First-principles data

A Cs-on-Rb substitution (10-fold site) in Rb₅CoTeO₂ [P4/mmm] (1 in 20) was studied in HSE06 (remark: doubtful), where its calculated widest gap near the Fermi level equals 1.855 eV.
A neutral Sn interstitial in CaIn2SnTe4 [P2/m] (32-atom cell) was studied in r2SCAN, where its density of states within about 0.4 eV of the Fermi level equals 0.349 states/eV per atom.
Within PET-OMat-S (machine-learned potential), the TbRh₂B₂C(100) surface [I4/mmm] (5.6 Å film) is found to have a surface energy of 1.80 J/m2.
the LaNi₂GeSb(110) surface [P4/nmm] (6.4 Å film) was studied in HSE06, where its calculated band gap equals 0.00 eV.
Nb₆WRh [Pm-3] was studied in r²SCAN+rVV10, where its density of states within about 0.4 eV of the Fermi level equals 0.934 states/eV per atom.
Within r2SCAN, Ca2Cu3ZnGe4 [P-4m2] is found to have a density of states within about 0.4 eV of the Fermi level of 0.308 states/eV per atom.
the TiHfNbC₃(110) surface [I4mm] (8.9 Å film) was studied in rev-vdW-DF2 (remark: doubtful: it includes the strain energy of another functional's geometry), where its surface energy equals 1.87 J/m2.
Measurements on AgNCS (C2/c) find a volume of 17.71 Å³/atom (diffraction). Within r²SCAN+D3(BJ), AgNCS [P21/m] is found to have a volume of 18.2 Å³/atom.
A Se-on-P substitution in paraelectric SnPS₃ (1 in 8) was studied in LDA, where its net spin moment of the cell equals 1 μB and its largest spin moment on one atom equals 0.243 μB.
The (101) surface of AuCu [I41/amd] (10.3 Å film) was studied in r²SCAN+D3(BJ)-ATM, where its density of states within about 0.2 eV of the Fermi level equals 0.293 states/eV per atom.
Within EAM (force field), Pd₅AgAu₂ [Cmmm] is found to have a transverse speed of sound in a polycrystal of 1.697 km/s and an elastic Debye temperature of 229.2 K.
the ordered Mg₀.₂Zn₀.₈O(010) surface [Immm] (8.5 Å film) was studied in HISS, where its ionization potential equals 6.30 eV.
Within HSE06, Ba₂MgH₆ [Fm-3m] is found to have a volume of 14.6 Å³/atom.
Ti substituting for Sc (4-fold site) in Sc2I3 [C2/m] (12.5% Ti) was studied in r²SCANh, where its calculated widest gap near the Fermi level equals 0.943 eV, its calculated gap between filled and empty levels equals 0.943 eV, its net spin moment of the cell equals 1 μB and its largest spin moment on one atom equals 1.289 μB.
Mn2CoNi3Au2N [Fmm2] was studied in LDA (remark: doubtful: it includes the strain energy of another functional's geometry), where its formation energy equals -0.05 eV/atom.
A neutral Hf-on-Al antisite defect (site 2 of 2) in Hf₂ZrRhAu₂Al₃ [Amm2] (36-atom cell, from the pure elements) was studied in rev-vdW-DF2 (remark: doubtful: it includes the strain energy of another functional's geometry), where its formation energy equals 1.19 eV.